Calculations on the (100) surface of Cd15PdTe15 (Pmn21) with r²SCAN yield a surface formation energy of 0.24 J m⁻².

With G₀W₀@r2SCAN, we obtain for gallium orthoarsenate (P2₁/c, No. 14) a computed electronic energy gap E_g in the G0W0 approximation of 3.81 eV.

Calculations on AlB2-type MgB2 (P6/mmm) with r2SCAN+rVV10 yield a cell volume per atom of 9.5 Å3/atom. When MgB2 (P6/mmm) is measured, the volume is 9.68 Å³/atom (diffraction).

With r2SCAN+U+rVV10, we obtain for CoSi2O5 (C2/m) (remark: the magnetic order is undecided) a max. atomic moment of 2.51 μB, a net magnetization of 0.00 T and an energy gain of the FM state over the most stable alternative spin configuration of 0.0 meV per magnetic atom.